Calculated properties

Q: What does EAM (force field) give for CoZrMg in Cmcm (at 9 GPa) (remark: doubtful: it relaxed to a cell whose proportions differ from the given one's by over 8%; without LO-TO splitting)?
A: The highest Γ-point phonon frequency is 401 cm^-1.

Task: estimate the MGGAC result for RhCrHf2 in P4/mmm.
Answer: electronic DOS in a window of about ±0.2 eV centered on the Fermi energy 0.531 states/eV per atom, Fermi-surface average of v_F 3.714 10⁵ m/s, DOS spin polarization near E_F -48.81 % and maximum atom-resolved spin moment 1.823 Bohr magnetons

Task: estimate the DFT (PBEsol) result for Ir2HfLa in P4/mmm.
Answer: electronic DOS in a window of about ±0.2 eV centered on the Fermi energy 0.812 states/eV per atom, Fermi-surface average of v_F 3.411 10⁵ m/s, isotropic shear modulus μ (Hill approximation) 43.93 GPa, polycrystalline Young's modulus (Hill) 120.3 GPa, elastic modulus C11 188.1 GPa and elastic modulus C12 121.1 GPa

Task: estimate the DFT (PBEsol) result for Ba3CaH4N4 in I4mm (remark: doubtful: the cell and its end members may not have kept one structure).
Answer: ΔE_mix vs. I4mm BaHN and I4mm CaHN 39.41 meV/atom

Task: estimate the DFT (PBEsol) result for AlBN2 in P-4m2 (-3% uniaxial strain along [100]).
Answer: energy difference ΔE with respect to the unstrained lattice 12.77 meV/atom and applied uniaxial stress (σ > 0 for tension) -17.35 GPa

Task: estimate the rVV10 result for GaMoOCl4 in C2.
Answer: magnetization M 0.14 Bohr magnetons per atom

Q: What does DFT (PBEsol) give for LuSc2LaO6 in P3m1 (on the lattice of LaY2LuO6)?
A: The static ε_r is 38.0.

Task: estimate the HSE06 hybrid DFT result for ordered Zn0.5Cd0.5Se0.25S0.75 in P1 (remark: without LO-TO splitting).
Answer: highest Γ-point phonon frequency 327 cm^-1

Q: What does SevenNet-l3i5 (machine-learned potential) give for RhCoBaGe2 in I-4m2 (remark: without LO-TO splitting)?
A: The highest Γ-point phonon frequency is 271 cm^-1.

Task: estimate the r2SCAN meta-GGA result for stannite CdCu2GeTe4.
Answer: volume 28.7 Å³/atom

Task: estimate the MACE-MPA-0 (machine-learned potential) result for DyAu3Ga2 in P6/mmm.
Answer: ΔH_f -0.39 eV per atom

Q: What does CHGNet 0.3.0 (machine-learned potential) give for LaNi2Si2 in I4/mmm?
A: The volume is 16.4 Å³/atom.

Task: estimate the r2SCAN meta-GGA result for Ni2Ga2Ge in C2/m.
Answer: length of lattice vector a 6.955 angstrom, b 4.010 angstrom, c 4.906 angstrom, D_calc 7.997 g/cc, mean nearest-neighbour distance 2.416 angstrom and mean bond length at the Ge site for 6-fold coordination 2.421 angstrom

Task: estimate the optB88-vdW result for TlLaSSe in P-6m2 (on the lattice of YTlSSe).
Answer: theoretical VBM–CBM gap 1.33 eV

Q: What does DFT-LDA give for AsGaO2S in P4mm?
A: The lowest zone-centre optic mode frequency (negative when imaginary) is -166.7 cm^-1.

Q: What does r2SCAN meta-GGA give for Zn2CdSeTeS in Cm?
A: The bulk modulus B_0 is 57 GPa.

Task: estimate the DFT (PBEsol) result for Ni2RuY3 in P4/mmm.
Answer: bulk modulus B_0 102 GPa

Q: What does r²SCAN+D4 give for ordered Sr0.5Ca0.5Bi2O4 in Cm (+1.2% biaxial strain in the (100) plane)?
A: The energy difference ΔE with respect to the unstrained lattice is 1.455 meV/atom and the average in-plane stress (tensile positive) is 1.094 GPa.

Q: What does PBEsol+SOC give for Cu3WTi4 in P4/mmm?
A: The magnetization M is 0.23 Bohr magnetons per atom.

Q: What does rVV10 give for rhombohedral Sb2Te3 in R-3m (-0.8% uniaxial strain along [1-100])?
A: The energy difference ΔE with respect to the unstrained lattice is 0.327 meV/atom and the applied uniaxial stress (σ > 0 for tension) is -0.381 GPa.

Q: What does r2SCAN meta-GGA give for L12 Al3Sc?
A: The length of lattice vector a is 4.086 angstrom, the D_calc is 3.064 g/cc, the mean nearest-neighbour distance is 2.889 angstrom and the mean bond length at the Sc site for 12-fold coordination is 2.889 angstrom.
As measured, Al3Sc (Pm-3m) has a = 4.103 Å (L12 ordered cubic, 300 K) and a density of 3.032 g/cm³ (X-ray density).

Q: What does rSCAN give for Pd2NiMg in P4/mmm?
A: The theoretical VBM–CBM gap is 0.00 eV.

Task: estimate the HSE06 hybrid DFT result for Ag2SbS3 in Imm2 (remark: doubtful: it relaxed to a cell whose proportions differ from the given one's by over 8%).
Answer: ΔH_f -0.17 eV per atom

Task: estimate the SevenNet-0+D3(BJ) (machine-learned potential) result for HfPtS4 in P-3m1 (-2% biaxial strain in the (0001) plane) (remark: without LO-TO splitting).
Answer: highest Γ-point phonon frequency 350 cm^-1

Q: What does rev-vdW-DF2 give for PdMoTiZr in F-43m?
A: The electronic DOS in a window of about ±0.2 eV centered on the Fermi energy is 0.506 states/eV per atom and the Fermi-surface average of v_F is 3.696 10⁵ m/s.

Q: What does DFT (PBEsol) give for BiSrBaSbO6 in Cm?
A: The lowest zone-centre optic mode frequency (negative when imaginary) is 24.44 cm^-1, the direction-averaged optical dielectric constant is 5.351 and the n_∞ (orientational average) is 2.313.

Task: estimate the HSE06 hybrid DFT result for Al2CaS4 in I422.
Answer: D_calc 2.394 g/cc, mean nearest-neighbour distance 2.372 angstrom, length of lattice vector a 7.239 angstrom, c 5.883 angstrom and avg. NN distance at the Ca site (8 neighbors) 3.072 angstrom

Q: What does AM05 give for ordered ScGa0.5Al0.5 in Pmma (remark: doubtful: it includes the strain energy of another functional's geometry)?
A: The ΔH_f is -0.54 eV per atom.

Q: What does PET-OMat-S (machine-learned potential) give for Sc2N in I41/amd?
A: The isotropic shear modulus μ (Hill approximation) is 73.61 GPa, the polycrystalline Young's modulus (Hill) is 180.9 GPa, the elastic modulus C11 is 214.4 GPa, the elastic modulus C12 is 66.60 GPa, the elastic modulus C13 is 68.99 GPa and the elastic modulus C33 is 168.8 GPa.

Task: estimate the DFT (PBEsol) result for Mg2PbGeBi4 in I-4.
Answer: electronic DOS in a window of about ±0.2 eV centered on the Fermi energy 0.103 states/eV per atom

Q: What does HSE06 hybrid DFT give for Pd5YSb in P4/mmm (remark: without LO-TO splitting)?
A: The highest Γ-point phonon frequency is 213 cm^-1.

Q: What does r²SCAN+rVV10 give for SeAt in P-1?
A: The theoretical direct gap E_g,dir is 1.212 eV.